{"compound": "Hf2ZrSSe5", "space_group": "#8", "method": "MACE-MPA-0+D3(BJ) (machine-learned potential)", "remark": "without LO-TO splitting", "highest zone-center phonon [cm⁻¹]": 288}
{"compound": "PdSnSb2", "space_group": "#65", "method": "HISS", "remark": "without LO-TO splitting", "highest zone-center phonon [cm⁻¹]": 192}
{"compound": "HfFeGa5", "space_group": "#123", "system": "-3.6% uniaxial strain parallel to [100]", "method": "HSE12s", "remark": "without LO-TO splitting", "highest zone-center phonon [cm⁻¹]": 335}
{"compound": "Sc2C", "space_group": "#164", "method": "HSE06+D3(BJ)", "remark": "without LO-TO splitting", "highest zone-center phonon [cm⁻¹]": 503}
{"compound": "InGa3P3Sb", "space_group": "#160", "method": "PET-OMAD-S (machine-learned potential)", "remark": "without LO-TO splitting", "highest zone-center phonon [cm⁻¹]": 353}
{"compound": "AlTlBi2", "space_group": "#122", "method": "SevenNet-0 (machine-learned potential)", "remark": "without LO-TO splitting", "highest zone-center phonon [cm⁻¹]": 233}
{"compound": "CdInAsS", "space_group": "#160", "system": "lattice fixed to that of CdInPS", "method": "PET-OMAD-S (machine-learned potential)", "remark": "without LO-TO splitting", "highest zone-center phonon [cm⁻¹]": 293}
{"compound": "NbCo4Ag", "space_group": "#216", "method": "r²SCAN", "remark": "doubtful; without LO-TO splitting", "highest zone-center phonon [cm⁻¹]": 352}
{"compound": "BaSr2NiSi2O8", "space_group": "#164", "method": "rigid-ion Morse (force field)", "remark": "without LO-TO splitting", "highest zone-center phonon [cm⁻¹]": 937}
{"compound": "Ti2MoAl", "space_group": "P42/mmc", "method": "GGA-PBEsol", "remark": "without LO-TO splitting", "highest zone-center phonon [cm⁻¹]": 332}
{"compound": "CaLaPdZn2", "space_group": "#44", "system": "ε_biax = +1.2% in the (100) plane", "method": "r²SCAN", "remark": "without LO-TO splitting", "highest zone-center phonon [cm⁻¹]": 216}
{"compound": "Na2GeBr2Cl2", "space_group": "#65", "system": "+3% uniaxial strain parallel to [010]", "method": "AM05", "remark": "without LO-TO splitting", "highest zone-center phonon [cm⁻¹]": 202}
{"compound": "9R-BaRuO3", "system": "-1.6% uniaxial strain parallel to [0001]", "measured": "unstrained BaRuO3 (9-layer polytype, R-3m): highest zone-centre phonon 625 cm⁻¹ (single crystal, 300 K, Raman scattering)", "method": "r²SCAN", "remark": "without LO-TO splitting", "highest zone-center phonon [cm⁻¹]": 654}
{"compound": "Sc2Zr2FeRuCo2", "space_group": "#107", "system": "ε_biax = -1.2% in the (001) plane", "method": "GGA-PBEsol", "remark": "without LO-TO splitting", "highest zone-center phonon [cm⁻¹]": 305}
{"compound": "Hf2VSi2Ge", "space_group": "#65", "method": "HSE", "remark": "without LO-TO splitting", "highest zone-center phonon [cm⁻¹]": 360}
{"compound": "alpha-TiAu", "system": "uniaxial ε_[001] = +2.4%, ε_⊥ = 0", "method": "r²SCAN", "remark": "without LO-TO splitting", "highest zone-center phonon [cm⁻¹]": 276}
{"compound": "PbCdSnS3", "space_group": "#156", "system": "ε_biax = -1.5% in the (0001) plane", "method": "HSE", "remark": "without LO-TO splitting", "highest zone-center phonon [cm⁻¹]": 257}
{"compound": "Hf3PbC", "space_group": "#63", "method": "GGA-PBEsol", "remark": "without LO-TO splitting", "highest zone-center phonon [cm⁻¹]": 608}
{"compound": "Cu2In4SbPTe4", "space_group": "#21", "method": "BEEF-vdW", "remark": "without LO-TO splitting", "highest zone-center phonon [cm⁻¹]": 272}
{"compound": "ScGe2", "space_group": "#63", "method": "r²SCAN", "remark": "without LO-TO splitting", "highest zone-center phonon [cm⁻¹]": 270}
{"compound": "IrRhZnGa", "space_group": "#216", "system": "biaxially strained by +3% in the (110) plane, cell otherwise fixed", "method": "MACE-MPA-0 (machine-learned potential)", "remark": "without LO-TO splitting", "highest zone-center phonon [cm⁻¹]": 176}
{"compound": "MoSi2-type AlAu2", "space_group": "#139", "method": "PET-OMAD-S (machine-learned potential)", "remark": "without LO-TO splitting", "highest zone-center phonon [cm⁻¹]": 194}
{"compound": "Mg2Cd3Se3Te2", "space_group": "R3m", "system": "-1.2% uniaxial strain along [0001]", "method": "SevenNet-0 (machine-learned potential)", "remark": "without LO-TO splitting", "highest zone-center phonon [cm⁻¹]": 284}
{"compound": "K2NiF4-type Sr2VO4", "system": "ε_biax = +1.6% in the (100) plane", "measured": "unstrained Sr2VO4 (I4/mmm): highest zone-centre phonon 605 cm⁻¹ (polycrystal, 280 K, Lorentz fit to infrared reflectivity)", "method": "GGA-PBEsol", "remark": "without LO-TO splitting", "highest zone-center phonon [cm⁻¹]": 587}